Simulation summary

According to HSE06, Sn$_{3}$S$_{2}$Se (P4/mmm, No. 123) has a theoretical band gap of 0.00 eV.

According to HSE06, ordered In$_{0.625}$Ga$_{0.375}$N (Cm, No. 8) has a theoretical band gap of 1.08 eV.

At the PBEsol level, Mn3Zn2Al (Cmmm) (remark: without LO-TO splitting) shows a highest zone-center phonon frequency of 330 cm-1.

At the rev-vdW-DF2 level, barium zirconium trisulfide (BaZrS$_{3}$) (Cmmm, No. 65) shows a theoretical band gap of 0.63 eV. Experiment gives BaZrS3 (distorted perovskite, Pnma) a band gap of 1.81 eV (ceramic, 300 K, photoluminescence).

At the PBEsol level, vanadium disilicide (VSi$_{2}$) (Fddd, No. 70) (cell parameters taken from TiSi$_{2}$) shows a mean distance to the nearest neighbour of 2.519 Å and a mean distance from the V site to its 10 nearest neighbours of 2.659 Å.

According to LDA, ordered YInSe$_{1.5}$S$_{1.5}$ (P1, No. 1) has a mean electron effective mass of 0.28 m_e.

According to PBEsol, SrHgF$_{4}$ (P4/mmm, No. 123) (remark: doubtful) has a hole mass (harmonic mean over directions) of 2.252 m_e.

At the BEEF-vdW level, HfZr$_{2}$Se$_{6}$ (P$\bar{3}$1m, No. 162) shows a volume of 27.8 Å³/atom.

At the r²SCAN+rVV10 level, Fe5NiGa2 (I4/mmm) (-3% biaxial strain in the (100) plane) shows a theoretical band gap of 0.00 eV.

At the r2SCAN level, KIrS$_{2}$ (P6$_{3}$/mmc, No. 194) shows a theoretical smallest direct gap of 1.551 eV.

At the PBEsol level, LaYCd$_{2}$ (Fm$\bar{3}$m, No. 225) (remark: without LO-TO splitting) shows a highest zone-center phonon frequency of 127 cm-1.

According to PBEsol, RhPt2Zn3 (P4/mmm) has a formation energy of -0.51 eV/atom.

According to HSE12s, InBSb2 (P-4m2) (+2% uniaxial strain along [100], other dimensions held) has a density of states within about 0.2 eV of the Fermi level of 0.037 states/eV per atom, an energy relative to the unstrained cell of 3.565 meV/atom and a uniaxial stress, positive in tension of 2.213 GPa.

According to PBEsol, scandium oxysulphide (Sc$_{2}$O$_{2}$S) (P$\bar{3}$m1, No. 164) (under biaxial strain of +3% in the (0001) plane) has a volume of 13.7 Å³/atom. As measured, unstrained Sc2O2S (P63/mmc) has a volume of 13.43 Å³/atom (diffraction).

At the PET-OMAD-S+D3(BJ) (machine-learned potential) level, H$_{3}$BOF$_{4}$ (P$\bar{1}$, No. 2) (remark: without LO-TO splitting) shows a highest zone-center phonon frequency of 3085 cm-1.

At the HSE06 level, Ba2BeN2 (I4/mmm) shows a theoretical smallest direct gap of 1.616 eV.